BeTe (F-43m) by vdW-DF2 => G (polycrystalline average) 38.2 GPa, E_iso 91.7 GPa, polycrystalline Poisson's ratio ν 0.201, elastic stiffness constant C11 89.6 GPa, elastic stiffness constant C12 31.8 GPa, elastic stiffness constant C13 31.8 GPa [experimental value: BeTe (F-43m): C11 = 89 GPa (film, Raman frequencies of folded acoustic phonons)]
triclinic CuWO4 (P-1) by HSE06+D3 => length of lattice vector a 4.686 Å, b lattice parameter 4.843 Å, length of lattice vector c 5.819 Å, interaxial angle alpha 88.15 degrees, β 82.70 degrees, interaxial angle gamma 87.39 degrees [experimental value: a = 4.71, b = 5.845, c = 4.888 Å (on the paper's own axes)]